Simulation summary

When MgZnCdSe2Te in Cm is calculated with r²SCAN+rVV10, the volume is 27.6 Å3/atom.
When In₅P₄As in Imm2, no. 44 is calculated with DFT-LDA, the volume is 25.4 Å3/atom.
We ran BEEF-vdW on WSiGe in P3₂12, no. 153 and found that its volume is 14.5 Å3/atom.
We ran DFT-LDA on K₂GeBr₄ in C2/m, no. 12 and found that its volume is 29.1 Å3/atom.
When Ni2In3 in P-3m1 is calculated with DFT (PBEsol), the volume is 17.3 Å3/atom. In the lab, Ni2In3 (P-3m1) shows a volume of 17.65 Å³/atom (diffraction).
We ran MACE-MPA-0 (machine-learned potential) on Mg₂Hg₂STe₃ in R3m, no. 160 and found that its volume is 33.3 Å3/atom.
When VNb₃CN₃ in P3m1, no. 156 is calculated with SevenNet-l3i5 (machine-learned potential), the volume is 10.7 Å3/atom.
We ran DFT-LDA on CsSrH2F in P4/mmm (at 1.5 GPa) and found that its volume is 19.8 Å3/atom.